First-principles data

1. LiGaGe (P6_3mc), biaxial ε_∥ = -2%, (0001) plane: AM05 (remark: doubtful) electronic density of states near the Fermi level (within about 0.2 eV) 0.051 states/eV per atom
2. ordered Ga0.5Al1.5O3 (R-3), biaxial ε_∥ = +2%, (0001) plane: GW (G0W0@PBE) calculated band gap E_g 6.38 eV; vs experiment: Ga0.5Al1.5O3 (alloy, R-3c): band gap = 7.88 eV (film, XPS energy-loss onset)
3. Co3O4 (Fd-3m), at a pressure of 8 GPa: rev-vdW-DF2 maximum local spin moment 2.259 μB; vs experiment: Co3O4 (Fd-3m) at ambient pressure: ordered moment = 3.25 μB (for Co, 4.2 K, Co2+ site)
4. SnGe2Si3N8 (Pm), at 15 GPa: PBEsol calculated E_g (direct) 2.343 eV
5. ordered Mg0.5Zn0.5F2 (Cmmm): LDA atomic volume 10.8 Å3/atom
6. Sn2Si4C5Ge (Cm): rev-vdW-DF2 atomic volume 14.0 Å3/atom
7. LaIrP (I4_1md), biaxial ε_∥ = -1.5%, (110) plane: r2SCAN calculated band gap E_g 0.00 eV; vs experiment: unstrained LaIrP (I41md): band gap = 0 eV (a metal, no gap)
8. AgAu3InBi (P-6m2), at the lattice parameters of AgCu3InBi: PBE electronic density of states near the Fermi level (within about 0.2 eV) 0.294 states/eV per atom